crystal  symmetry  system  measured  theory  result
RbSn2P3O12  R-3  uniaxially strained by +0.8% along [0001]  -  LDA  computed smallest direct gap 3.470 eV
InTe (indium monotelluride)  R3m  cell parameters taken from InSe  -  LDA  lowest optical phonon at the zone centre (negative if imaginary) 37.62 cm⁻¹
CdSb-type zinc monoantimonide  -  uniaxially strained by -1% along [100]  ZnSb (orthorhombic ZnSb, Pbca): a = 6.162 Å (single crystal, 9 K, single-crystal XRD, on the paper's own axes); unstrained ZnSb (Pbca): density = 6.38 g/cm³  r2SCAN  lattice constant a 6.155 Å; lattice constant b 7.752 Å; lattice constant c 8.158 Å; density 6.387 g/cm³; mean distance to the nearest neighbour 2.662 Å; shortest distance from Zn to its first shell of neighbours 2.660 Å
ordered Mg0.5Zn0.5O  R-3m  under uniaxial strain of +4.5% in the [0001] direction, other dimensions fixed  -  PBE  mean distance to the nearest neighbour 2.166 Å; shortest distance from Mg to its first shell of neighbours 2.152 Å; longest distance from Mg to its first shell of neighbours 2.152 Å
tungsten molybdenum rhenium sulfide (WMo2ReS8)  Imm2  -  -  PBE+D3(BJ)  formation energy -0.8 eV per atom
magnesium zinc aluminum telluride (MgZnAl4Te8)  F-43m  -  -  SCAN  computed smallest direct gap 1.119 eV
titanium platinum palladium silicide (Ti2PtPdSi4)  Pm  at 2.5 GPa  -  r2SCAN  longest distance from Pd to its first shell of neighbours 2.749 Å; change in volume -1.640 %
Fe3CoPt3Ni5 intermetallic  Pmmm  applied [001]–[100] shear of +0.75%  -  EAM (force field)  energy relative to the unstrained cell 0.204 meV/atom; shear stress 0.744 GPa